* γ-yttrium pyrosilicate: HSE06+BSE refractive index at 589 nm with excitons 1.783; vs experiment: Y2Si2O7 (phase not stated): refractive index 1.731 (at 589 nm, least principal value)
* Ag2I4Mg (space group Cmmm, No. 65): vdW-DF2 bulk modulus 28 GPa
* wurtzite MgTe (space group P63mc), +1.8% shear strain between [1-100] and [11-20]: TASK (remark: doubtful) electron effective mass 0.23 electron masses
* KRhS2 (space group R3m, No. 160): DFT-PBEsol (remark: doubtful) static dielectric constant 12
* Cu2Ag (space group I4/mmm): EAM (force field) volume 14 Å³ per atom
* Ba2Hf13O22 (space group Cmce, No. 64), constrained to the Ba2Ti13O22 lattice: DFT-HSE06 theoretical band gap 0.0 eV
* CdCoCsH6 (space group P312, No. 149), at 3 GPa: DD-RSH-CAM theoretical band gap 4.6 eV
* Co4GePt4 (space group I4/mmm, No. 139): DFT (LDA) density of states within about 0.2 eV of the Fermi level 1.124 states/eV per atom, spin polarisation near the Fermi level -53.30 %, shear modulus (Hill average) 96.66 GPa, Young's modulus (Hill average) 256.4 GPa, elastic constant C11 360.3 GPa, elastic constant C12 157.2 GPa
* CoCuRu6 (space group Pm-3, No. 200): GAM (remark: doubtful) magnetic moment 0.5 μB per atom
* C7H8Cl2O4 (space group C2, No. 5), at 8 GPa: MACE-MPA-0+D3(BJ) (machine-learned potential) volume 9 Å³ per atom; vs experiment: C7H8Cl2O4 (C2) at ambient pressure: volume 11.42 Å³/atom (100 K, diffraction)
* Se12Ti3Zr (space group Cm, No. 8), +0.5% uniaxial strain parallel to [100]: r²SCAN+D3(BJ) theoretical smallest direct gap 0.417 eV
* PSe2V2 (space group R-3m, No. 166), constrained to the Ti2PSe2 lattice: rev-vdW-DF2 magnetic moment 0.1 μB per atom
* MnNbNi2 (space group I4/mmm, No. 139): r²SCAN+rVV10 volume 13 Å³ per atom
* InNiPdSn (space group P4mm, No. 99), -2.4% uniaxial strain parallel to [001]: DFT-r2SCAN volume 18 Å³ per atom
* LiTaTe2 (space group P63/mmc, No. 194): DFT-PBEsol volume 22 Å³ per atom
* BrIO8Rb2 (space group I-4m2, No. 119), at 5 GPa: HSE06+BSE binding energy of the lowest direct exciton 2.598 eV, energy of the lowest bright exciton 3.350 eV